DFT results

r2SCAN meta-GGA predicts that rocksalt RbBr has a volume of 41.5 A^3/atom. Experiment gives it a volume of 40.65 Å³/atom (diffraction). PET-MAD-S 1.6 (machine-learned potential) predicts that rhombohedral VWCS in #160 has a volume of 12.5 A^3/atom. DFT-LDA gives H-phase Ti₂CS (at 5 GPa) a volume of 11.6 A^3/atom. Experimentally, Ti2CS (P63/mmc) at ambient pressure has a volume of 12.49 Å³/atom (diffraction). optB88-vdW gives fcc Hf a volume of 22.3 A^3/atom. When Hf (P63/mmc) is measured, the volume is 22.35 Å³/atom (diffraction). PET-OMAD-S (machine-learned potential) gives cubic Ru₃OsSi₄ in #229 a volume of 12.4 A^3/atom. DFT-LDA predicts that zincblende CdS in #216 has a volume of 24.1 A^3/atom. When it is measured, the volume is 24.81 Å³/atom (diffraction). MS2 predicts that rocksalt YSb has a volume of 29.2 A^3/atom. In the lab, YSb (Fm-3m) shows a volume of 29.28 Å³/atom (diffraction). EAM (force field) predicts that AgCuAl in F-43m has a volume of 17.5 A^3/atom. GFN1-xTB (tight binding) predicts that fcc Ag (at 3 GPa) has a volume of 18.4 A^3/atom. Experimentally, Ag (Fm-3m) at ambient pressure has a volume of 17.06 Å³/atom (diffraction). r2SCAN meta-GGA gives NiAs-type LaI a volume of 33.5 A^3/atom. In the lab, it shows a volume of 32.46 Å³/atom (diffraction). DFT (PBEsol) gives ε-Ti₂N (+3.6% biaxial strain in the (001) plane) a volume of 12.7 A^3/atom. Measurements on unstrained Ti2N (P42/mnm) find a volume of 12.37 Å³/atom (diffraction). PET-OMAD-S+D3(BJ) (machine-learned potential) gives B3 BeTe a volume of 21.3 A^3/atom.